LiCrF₄ (space group P3, #143) by r2SCAN+U => calculated band gap 3.22 eV
NiAs-type MgTe by HSE06 => density 4.60 g/cm³, energy above competing phases 325 meV/atom [measured: MgTe (phase not stated): density 3.86 g/cm³]
Bi₄O₅Te (space group P1, #1) by r2SCAN+rVV10 => energy of formation -1.14 eV per atom
PrFe₂Si₂ (space group I4/mmm, #139) by PBE (remark: 4f moments left out) => net moment 0.00 μB per atom
Y₃In (space group Pm3̄m, #221) by r2SCAN => largest atomic moment 0.41 μB, magnetisation 0.18 T, size of the spin polarisation at Fermi level 56 %, lead of parallel spins over the best other order 12 meV per magnetic atom
Hf₃NbOs₄ (space group I4/mmm, #139) by r2SCAN => net moment 0.00 μB per atom
Cs₂NiO₃ (space group C2/m, #12) by r2SCAN => volume 24.6 Å³ per atom
Cd₂VO₃(PO₄) (space group P2₁/m, #11) by r2SCAN+U => bulk modulus 105 GPa
Rb₂FeCl₆ (space group I4/mmm, #139) by PBE => density 2.82 g/cm³, energy above competing phases 36 meV/atom, cohesive energy 2.96 eV/atom, states at Fermi level 0.44 per eV per atom
Zr₂Mn₂BeSn (space group Cmcm, #63) by r2SCAN => net moment 0.00 μB per atom
Mo2TeBr5 (space group C2/m), no spin by r2SCAN+D4 => density 5.51 g/cm³, states at Fermi level 0.394 per eV per atom
Mg₂BN₂Br (space group C2/c, #15) by r2SCANh => calculated least direct gap 5.13 eV, density 3.02 g/cm³, energy above competing phases 8 meV/atom [measured: Mg2BN2Br (monoclinic): density 3.004 g/cm³ (powder, X-ray density)]
YF3 (space group Pm-3m) by PBE => net moment 0.00 μB per atom
TiV₂B₆ (space group P6/mmm, #191) by PBE => density 4.91 g/cm³, energy above competing phases 0 meV/atom, cohesive energy 6.80 eV/atom, states at Fermi level 0.33 per eV per atom
SrBr₂ (space group C2/m, #12) by HSE06 => calculated band gap 5.43 eV
Na₂CrO₂ (space group P2₁/m, #11) by r2SCAN => density 3.17 g/cm³, energy above competing phases 122 meV/atom, cohesive energy 3.97 eV/atom, states at Fermi level 0.09 per eV per atom
Ni2FeOF5 (space group Pmn21) by r2SCAN+U (remark: the magnetic order is undecided) => net moment 0.00 μB per atom
Ca3In2Si3O12 (space group Ia-3d) by r2SCAN => density 4.44 g/cm³, energy above competing phases -19 meV/atom, cohesive energy 5.88 eV/atom
BaAlNpN₃ (space group Cmcm, #63) by r2SCAN => density 7.11 g/cm³, energy above competing phases 95 meV/atom, cohesive energy 5.35 eV/atom
chalcopyrite CuGaS₂ by HSE06 => calculated least direct gap 2.15 eV, density 4.33 g/cm³, energy above competing phases -103 meV/atom [measured: band gap 2.43 eV, density 4.35 g/cm³ (chalcopyrite)]
IrBr₂F₄ (space group C2/m, #12) by r2SCAN => volume 17.9 Å³ per atom
NbKr₂Br₅ (space group P1̄, #2), spin-unpolarized by r2SCAN+rVV10 => energy of formation -0.78 eV per atom
Mg₃As₂Cl₁₂ (space group P3, #143), share: 34 by PBE0 with 34% exact exchange => band gap by PBE0 with 34% exact exchange 6.54 eV
AlPO₄ (space group P3₁, #144), temperature: 1200 by PET-MAD corrected by r2SCAN, by heating in classical dynamics => temperature of its mean structure's first change of symmetry in dynamics under a potential corrected by DFT 188 K
K₂LiGaAs₂ (space group Ibam, #72) by PBE => energy of formation -0.58 eV per atom
Be2CrN3 (space group P63/mmc) by r2SCAN (remark: the magnetic order is undecided) => largest atomic moment 0.95 μB, magnetisation 0.23 T, size of the spin polarisation at Fermi level 44 %, lead of parallel spins over the best other order 1 meV per magnetic atom
YbNi₂H₆ (space group P6/mmm, #191) by r2SCAN => energy of formation -0.37 eV per atom
δ-P₃N₅ (space group C2/c, #15) by PBE => volume 7.9 Å³ per atom [measured: P3N5 (Imm2): volume 9.25 Å³/atom (diffraction)]
CrMoO₄ (space group I4₁md, #109), transition: Curie by r2SCAN+U fit to orders, Monte Carlo => Curie temperature by the fit to orders 212 K
KAgO₂ (space group Pmmm, #47) by r2SCAN => density 4.74 g/cm³, energy above competing phases -46 meV/atom, cohesive energy 3.13 eV/atom
CaRh₂B₂ (space group Fddd, #70) by PBE => bulk modulus 152 GPa
Ba₂PdTiO₆ (space group Fm3̄m, #225) by r2SCAN => energy of formation -2.50 eV per atom